{"formula": "Fe2Co4PbSi", "sg": "R-3m", "case": "+1% (0001) biaxial strain, out-of-plane dimension fixed", "xc": "PBEsol", "computed band gap [eV]": 0.00}
{"formula": "stannous selenide (SnSe)", "case": "two-dimensional (2D) nanosheet", "xc": "HSE06@PBE", "computed band gap [eV]": 1.11}
{"formula": "Sn3GeS4", "sg": "Cm", "xc": "LDA", "computed band gap [eV]": 0.46, "lab value": "Ge0.25Sn0.75S (Pnma): band gap = 1.27 eV (nanostructure, diffuse reflectance)"}
{"formula": "KInS2", "sg": "R-3m", "case": "+1.5% equibiaxial strain in (0001)", "xc": "HSE06@PBE", "computed band gap [eV]": 2.82}
{"formula": "ZrS2", "case": "sheet, +0.75% uniaxial strain along a shortest lattice vector", "xc": "PBE", "computed band gap [eV]": 1.20}
{"formula": "BaSnO2", "sg": "P4mm", "xc": "rev-vdW-DF2", "remark": "doubtful", "computed band gap [eV]": 0.81}
{"formula": "ordered MoS0.25Se1.75", "sg": "Pm", "case": "uniaxially strained by -2% along [100]", "xc": "PBE0@PBE", "computed band gap [eV]": 2.03}
{"formula": "LiBSe2", "sg": "P3m1", "case": "+3% equibiaxial strain in (0001)", "xc": "LDA", "computed band gap [eV]": 0.00}
{"formula": "FePd6Ag", "sg": "P4/mmm", "xc": "PW91", "computed band gap [eV]": 0.00}
{"formula": "antiperovskite ZnCNi3", "case": "+3% (001) biaxial strain, out-of-plane dimension fixed", "xc": "PBEsol", "computed band gap [eV]": 0.00}
{"formula": "ordered Ta0.2Nb0.8N", "sg": "Amm2", "case": "+1.5% equibiaxial strain in (001)", "xc": "r²SCAN", "computed band gap [eV]": 0.00}
{"formula": "gallium monotelluride (GaTe)", "case": "two-dimensional (2D) nanosheet", "xc": "HSE06", "computed band gap [eV]": 2.05}
{"formula": "lead monotelluride (PbTe)", "sg": "P6_3/mmc", "xc": "PW91", "computed band gap [eV]": 1.10, "lab value": "PbTe (Fm-3m): band gap = 0.32 eV (298 K)"}
{"formula": "FeNiGe2", "sg": "Pmc21", "case": "-1.5% biaxial strain in the (001) plane", "xc": "PBEsol", "computed band gap [eV]": 0.00}
{"formula": "AuZn2Ga2", "sg": "Ccc2", "case": "-1.5% (010) biaxial strain, out-of-plane dimension fixed", "xc": "PBE+D3", "computed band gap [eV]": 0.00}
{"formula": "hcp elemental tantalum", "xc": "r²SCAN+SOC", "computed band gap [eV]": 0.00, "lab value": "Ta (Im-3m): band gap = 0 eV (a metal, no gap)"}
{"formula": "Ga3Al3P4As2", "sg": "Pmm2", "case": "uniaxially strained by +2% along [010]", "xc": "HSE06@PBE", "computed band gap [eV]": 1.96}
{"formula": "HfTaNbSi3", "sg": "I4mm", "xc": "PBE", "computed band gap [eV]": 0.00}
{"formula": "TiPt2S2Se4", "case": "two-dimensional (2D) nanosheet, uniaxial strain εxx = +2%, x ∥ shortest lattice vector", "xc": "HSE06", "computed band gap [eV]": 1.49}
{"formula": "WV3Se6Te2", "sg": "P3m1", "case": "using the WMo3Se6Te2 cell parameters", "xc": "rev-vdW-DF2", "computed band gap [eV]": 0.00}
{"formula": "platinum ditelluride (PtTe2)", "case": "two-dimensional (2D) nanosheet", "xc": "revPBE", "computed band gap [eV]": 0.85}
{"formula": "Zr3SiO8", "sg": "R-3m", "xc": "revPBE", "computed band gap [eV]": 2.43}
{"formula": "Fe2PtNi", "sg": "R-3m", "xc": "PBEsol", "computed band gap [eV]": 0.00}
{"formula": "W", "sg": "Fm-3m", "xc": "LDA", "computed band gap [eV]": 0.00, "lab value": "W (phase not stated): band gap = 0 eV (a metal, no gap)"}
{"formula": "Ge3TiO8", "sg": "Cmmm", "xc": "PBE", "computed band gap [eV]": 0.31}
{"formula": "SnZnO2", "sg": "P4mm", "case": "pressurized to 2 GPa", "xc": "r²SCAN+D3(BJ)-ATM", "computed band gap [eV]": 1.27}
{"formula": "half-Heusler ZrCoSb", "sg": "F-43m", "xc": "HSE03", "computed band gap [eV]": 1.39}
{"formula": "4H-ZnS", "sg": "P63mc", "xc": "PBEsol+U", "computed band gap [eV]": 2.44, "lab value": "band gap = 3.85 eV (4H)"}
{"formula": "TaMoS3Se", "sg": "P3m1", "xc": "LAK", "computed band gap [eV]": 0.00}
{"formula": "PbSnSeTe", "sg": "P4/mmm", "case": "uniaxially strained by +3% along [100]", "xc": "r²SCAN", "computed band gap [eV]": 0.00}
{"formula": "B3 aluminum monophosphide", "case": "uniaxially strained by -3% along [110]", "xc": "LDA", "computed band gap [eV]": 1.18, "lab value": "unstrained AlP (F-43m): band gap = 2.45 eV (300 K, indirect absorption edge)"}
{"formula": "CuAu-ordered Ga2PAs", "sg": "P-4m2", "xc": "r²SCAN+D4", "computed band gap [eV]": 1.53, "lab value": "GaP0.5As0.5 (alloy, F-43m): band gap = 2.05 eV"}